At the SevenNet-0 (machine-learned potential) level, LuRh3B2 [P6/mmm] shows a volume of 13.1 Å³ per atom.
According to PBE, a (010) slab of Cu-Al compound CuAl3 [C2/m, No. 12] (5.6 Å slab) (remark: doubtful: it includes the strain energy of another functional's geometry) has a surface energy of 0.98 J/m².
At the PBE0 level, Na-site Mg (site 3 of 4) in Na4FeO4 (sodium iron oxide) [P-1, No. 2] (x_Mg = 12.5%) shows a theoretical gap between filled and empty levels of 2.364 eV, a net spin moment of the cell of 9 μB and a largest spin moment on one atom of 3.616 μB.
According to PBEsol, Bi-site Sn (site 1 of 3) in a sheet of Bi3SbSe3Te3 (on 1 of 6 sublattice sites) (remark: doubtful: the moment doesn't fit the electron count, so bands are partly filled on this k-mesh) has a theoretical widest gap near the Fermi level of 0.414 eV and a theoretical gap between filled and empty levels of 0.000 eV.
At the HSE06@PBE level, the (010) surface of Ge2STe [Cm] (4.0 Å film) shows an electron affinity of 3.66 eV.
According to HSE06@PBE, Al2SeS (100) [Pmn2_1, No. 31] (7.5 Å slab) has a theoretical band gap of 2.01 eV.
At the PBE level, N-site O in wurtzite InN (on 1 of 18 sublattice sites) shows a substitution energy of -2.62 eV.
At the PBE level, the (010) surface of VRuO4 [Cmmm] (10.0 Å film) shows a mean distance to the nearest neighbour of 1.881 Å, a distance between the film's outermost nuclei of 9.530 Å and a shortest distance between two atoms of 1.737 Å.
At the WC level, the (001) surface of VO2 [Pnma] (16.8 Å film) shows a theoretical band gap of 0.00 eV. Measurements on bulk VO2 (monoclinic M) find a band gap of 0.7 eV (approximate, insulating low-temperature phase).
At the PBEsol level, a neutral O interstitial in TaB (tantalum boride) [Fm-3m, No. 225] (cell size N_atoms = 32) shows a largest shift of a host atom of 0.169 Å.
At the PBE+D3(BJ) level, Si-site Ge in β-SiC (on 1 of 16 sublattice sites) (remark: doubtful: it includes the strain energy of another functional's geometry) shows a substitution energy of 1.51 eV.
At the PBE+D3(BJ) level, a nanosheet of Hf2ZrSe3Te3 [Cm, No. 8] (2L) shows a density of states within about 0.2 eV of the Fermi level of 0.188 states/eV per atom.
According to PBEsol, fcc Cu has a volume of 11.4 Å³ per atom. Experimentally, it has a volume of 11.81 Å³/atom (diffraction).
According to PBEsol, C [Fd-3m] has a volume of 5.6 Å³ per atom. As measured, it has a volume of 5.67 Å³/atom (323 K, diffraction).
According to PBEsol, In3Al2GaN6 (indium aluminum gallium nitride) [P31m, No. 157] has a volume of 13.1 Å³ per atom.
According to SCAN, a neutral Li interstitial in SrMg2FeH8 [P-3m1] (36-atom cell, from the pure elements) (remark: doubtful: it includes the strain energy of another functional's geometry) has a formation energy of 1.05 eV.